DFT results

Calculations on In2CuCa in Cmcm (pressurized to 2 GPa) with DFT (r2SCAN) yield a unit-cell parameter a of 4.382 Å, a unit-cell parameter b of 10.64 Å, a lattice constant c of 7.354 Å, a calculated density of 6.459 g/cm^3, a mean NN distance of 2.759 Å and a distance from indium to the closest atom in its first coordination shell of 2.677 Å. As measured, In2CuCa (Cmcm) has a = 4.442, b = 10.68, c = 7.449 Å (diffraction, on the paper's own axes).
With DFT (r2SCAN), we obtain for SnRuMn2Sc2 in C2/m a unit-cell parameter a of 7.925 Å, a unit-cell parameter b of 4.575 Å, a lattice constant c of 5.757 Å, a calculated density of 6.676 g/cm^3, a mean NN distance of 2.801 Å and a mean interatomic distance between ruthenium and its 8 nearest neighbouring atoms of 2.827 Å.
With DFT (r2SCAN), we obtain for CoFeCrSi in F-43m (remark: doubtful) a unit-cell parameter a of 5.650 Å, a calculated density of 7.177 g/cm^3 and a mean NN distance of 2.446 Å.
Calculations on MgCu2SiSeTe3 in Cm with hybrid DFT (HSE06) yield a unit-cell parameter a of 8.527 Å, a unit-cell parameter b of 8.567 Å, a lattice constant c of 7.153 Å, a calculated density of 5.024 g/cm^3, a mean NN distance of 2.469 Å and a conventional unit-cell parameter β of 125.8 degrees.
With DFT (r2SCAN), we obtain for Cs2SrCaAs2 in P-4m2 a unit-cell parameter a of 5.333 Å, a lattice constant c of 8.300 Å, a calculated density of 3.822 g/cm^3, a mean NN distance of 3.266 Å and an average distance from Cs to the nearest atom of 3.681 Å.
Calculations on CuNiRhZr in Pmmm (under uniaxial strain of +1.5% in the [001] direction) with DFT (r2SCAN) yield a unit-cell parameter a of 3.590 Å, a unit-cell parameter b of 3.882 Å, a lattice constant c of 4.045 Å, a calculated density of 9.318 g/cm^3, a mean NN distance of 2.644 Å and a distance from rhodium to the closest atom in its first coordination shell of 2.644 Å.
Calculations on NaHSe in R3m with DFT-PBEsol yield a unit-cell parameter a of 4.607 Å, a lattice constant c of 9.137 Å, a calculated density of 3.054 g/cm^3 and a mean NN distance of 1.881 Å.
With DFT (r2SCAN), we obtain for CsBrF2 in R-3m (biaxially strained by +1.5% in the (0001) plane) a unit-cell parameter a of 5.785 Å, a lattice constant c of 10.00 Å, a calculated density of 4.309 g/cm^3, a mean NN distance of 2.235 Å, a distance from bromine to the closest atom in its first coordination shell of 1.969 Å and a distance from Br to its farthest first-shell neighbor of 1.969 Å.
With DFT-PBEsol, we obtain for NaHTe in P21/m a unit-cell parameter a of 4.408 Å, a unit-cell parameter b of 4.878 Å, a lattice constant c of 6.606 Å, a calculated density of 3.640 g/cm^3, a mean NN distance of 2.038 Å and a conventional unit-cell parameter β of 103.1 degrees.
With hybrid DFT (HSE06), we obtain for ZnBa2O2Cl2 in C2/m a unit-cell parameter a of 11.66 Å, a unit-cell parameter b of 4.170 Å, a lattice constant c of 7.894 Å, a calculated density of 4.461 g/cm^3, a mean NN distance of 2.420 Å and a conventional unit-cell parameter β of 120.8 degrees.
With DFT (r2SCAN), we obtain for rhombohedral AlLaO3 (under uniaxial strain of +2% in the [11-20] direction) a unit-cell parameter a of 5.362 Å, a lattice constant c of 13.08 Å, a calculated density of 6.459 g/cm^3, a mean NN distance of 2.025 Å, a distance from oxygen to the closest atom in its first coordination shell of 1.892 Å and a distance from O to its farthest first-shell neighbor of 1.920 Å. Measurements on unstrained AlLaO3 (pseudocubic perovskite, R-3c) find a density of 6.51 g/cm³ (single crystal, 298 K). Measurements on unstrained AlLaO3 (pseudocubic, R-3c) find a = 3.788 Å (single crystal, pseudocubic cell).
Calculations on Al2GaB2N5 in Cm with hybrid DFT (HSE06) yield a unit-cell parameter a of 14.93 Å, a unit-cell parameter b of 2.871 Å, a lattice constant c of 4.170 Å, a calculated density of 4.166 g/cm^3, a mean NN distance of 1.684 Å and a conventional unit-cell parameter β of 106.2 degrees.
Calculations on Si2CGe in P-4m2 (at 10 GPa) with DFT (r2SCAN) yield a unit-cell parameter a of 3.362 Å, a lattice constant c of 4.971 Å, a calculated density of 4.161 g/cm^3, a mean NN distance of 2.022 Å, a distance from silicon to the closest atom in its first coordination shell of 1.943 Å and a distance from Si to its farthest first-shell neighbor of 1.943 Å.
With DFT (r2SCAN), we obtain for MoWO4 in Cmmm a unit-cell parameter a of 6.972 Å, a unit-cell parameter b of 7.002 Å, a lattice constant c of 2.695 Å, a calculated density of 8.677 g/cm^3, a mean NN distance of 1.963 Å and a distance from oxygen to the closest atom in its first coordination shell of 1.941 Å.
Calculations on Sn3GeSe4 in Pm (under uniaxial strain of -2.25% in the [010] direction) with r2SCAN+rVV10 yield a unit-cell parameter a of 4.672 Å, a unit-cell parameter b of 3.952 Å, a lattice constant c of 11.41 Å, a calculated density of 5.871 g/cm^3, a mean NN distance of 2.673 Å and a distance from selenium to the closest atom in its first coordination shell of 2.554 Å.
With DFT (r2SCAN), we obtain for Pb5SSe2Te2 in R-3m a unit-cell parameter a of 4.440 Å, a lattice constant c of 54.31 Å, a calculated density of 7.957 g/cm^3 and a mean NN distance of 3.116 Å.
Calculations on CrZrHfN3 in C2 with DFT (r2SCAN) yield a unit-cell parameter a of 5.489 Å, a unit-cell parameter b of 9.415 Å, a lattice constant c of 3.133 Å, a calculated density of 9.087 g/cm^3, a mean NN distance of 2.170 Å and a mean interatomic distance between chromium and its 6 nearest neighbouring atoms of 2.199 Å.
Calculations on PbAgCsF6 in P312 with DFT (r2SCAN) yield a unit-cell parameter a of 6.154 Å, a lattice constant c of 6.184 Å, a calculated density of 4.602 g/cm^3 and a mean NN distance of 2.227 Å.
With DFT-PBEsol, we obtain for Ag2Ca3 in Immm a unit-cell parameter a of 4.611 Å, a unit-cell parameter b of 6.698 Å, a lattice constant c of 9.062 Å, a calculated density of 3.986 g/cm^3 and a mean NN distance of 3.000 Å.
With r2SCAN+D3(BJ), we obtain for ScI3 in R-3 (biaxially strained by -3% in the (0001) plane) a unit-cell parameter a of 6.974 Å, a lattice constant c of 20.75 Å, a calculated density of 4.851 g/cm^3, a mean NN distance of 2.864 Å, a distance from iodine to the closest atom in its first coordination shell of 2.864 Å and a distance from I to its farthest first-shell neighbor of 2.864 Å. In experiments on unstrained ScI3 (BiI3 type, R-3), a = 7.149, c = 20.401 Å. In experiments on unstrained ScI3 (R-3), the density is 4.65 g/cm³.
With DFT (r2SCAN), we obtain for InScY2N4 in Pmm2 (under uniaxial strain of -2.4% in the [001] direction) a unit-cell parameter a of 3.368 Å, a unit-cell parameter b of 4.830 Å, a lattice constant c of 6.494 Å, a calculated density of 6.186 g/cm^3, a mean NN distance of 2.311 Å and a distance from yttrium to the closest atom in its first coordination shell of 2.331 Å.
Calculations on GeS2 in P3121 (biaxially strained by -0.75% in the (0001) plane) with hybrid DFT (HSE06) yield a unit-cell parameter a of 5.869 Å, a lattice constant c of 7.024 Å, a calculated density of 3.251 g/cm^3, a mean NN distance of 2.226 Å, a distance from germanium to the closest atom in its first coordination shell of 2.226 Å and a distance from Ge to its farthest first-shell neighbor of 2.237 Å. Experiment gives unstrained GeS2 (orthorhombic, Fdd2) a density of 3.01 g/cm³.
Calculations on TaN2F4 in P-1 with rVV10 yield a unit-cell parameter a of 3.446 Å, a unit-cell parameter b of 4.600 Å, a lattice constant c of 7.434 Å, a calculated density of 4.021 g/cm^3, a mean NN distance of 1.726 Å and a distance from nitrogen to the closest atom in its first coordination shell of 1.105 Å.
With DFT (r2SCAN), we obtain for Hg5Se2Te3 in R3m (under uniaxial strain of +1.5% in the [1-100] direction) a unit-cell parameter a of 4.585 Å, a lattice constant c of 55.36 Å, a calculated density of 7.719 g/cm^3, a mean NN distance of 2.758 Å, a distance from selenium to the closest atom in its first coordination shell of 2.673 Å and a distance from Se to its farthest first-shell neighbor of 2.752 Å.
Calculations on AlAgSeTe in Cc with DFT (r2SCAN) yield a unit-cell parameter a of 8.748 Å, a unit-cell parameter b of 8.758 Å, a lattice constant c of 7.123 Å, a calculated density of 5.143 g/cm^3, a mean NN distance of 2.529 Å and a conventional unit-cell parameter β of 126.1 degrees.
Calculations on Ag2Au3 in C2/m (biaxially strained by -2.4% in the (001) plane) with DFT (r2SCAN) yield a unit-cell parameter a of 9.396 Å, a unit-cell parameter b of 2.842 Å, a lattice constant c of 7.240 Å, a calculated density of 15.55 g/cm^3, a mean NN distance of 2.842 Å and a distance from silver to the closest atom in its first coordination shell of 2.842 Å.
With DFT-PBEsol, we obtain for NbPSe in Immm a unit-cell parameter a of 3.429 Å, a unit-cell parameter b of 4.806 Å, a lattice constant c of 12.40 Å, a calculated density of 6.596 g/cm^3 and a mean NN distance of 2.507 Å. In experiments on it, a = 3.462, b = 4.821, c = 12.33 Å (diffraction, on the paper's own axes).
Calculations on Al5GaPAs5 in P3m1 (biaxially strained by -2.4% in the (0001) plane) with DFT (r2SCAN) yield a unit-cell parameter a of 3.884 Å, a lattice constant c of 19.86 Å, a calculated density of 3.905 g/cm^3, a mean NN distance of 2.402 Å, a distance from phosphorus to the closest atom in its first coordination shell of 2.376 Å and a distance from P to its farthest first-shell neighbor of 2.378 Å.
Calculations on AlHf2 in Amm2 with DFT (r2SCAN) yield a unit-cell parameter a of 4.735 Å, a unit-cell parameter b of 9.421 Å, a lattice constant c of 5.440 Å, a calculated density of 10.51 g/cm^3, a mean NN distance of 2.955 Å and a mean interatomic distance between hafnium and its 12 nearest neighbouring atoms of 3.086 Å. In the lab, AlHf2 (I4/mcm) shows a density of 10.283 g/cm³ (X-ray).
With DFT (r2SCAN), we obtain for Mo2YLaN6 in Pm a unit-cell parameter a of 5.672 Å, a unit-cell parameter b of 3.774 Å, a lattice constant c of 7.947 Å, a calculated density of 5.188 g/cm^3, a mean NN distance of 1.959 Å and a conventional unit-cell parameter β of 108.6 degrees.
With DFT (r2SCAN), we obtain for HgBa2AsSb in P21/m a unit-cell parameter a of 8.123 Å, a unit-cell parameter b of 4.766 Å, a lattice constant c of 10.00 Å, a calculated density of 6.008 g/cm^3, a mean NN distance of 2.873 Å and a conventional unit-cell parameter β of 106.5 degrees.
With DFT (r2SCAN), we obtain for Al3As2Sb in P3m1 (+1% biaxial strain in the (0001) plane) a unit-cell parameter a of 4.173 Å, a lattice constant c of 10.10 Å, a calculated density of 3.844 g/cm^3, a mean NN distance of 2.498 Å, a distance from antimony to the closest atom in its first coordination shell of 2.609 Å and a distance from Sb to its farthest first-shell neighbor of 2.664 Å.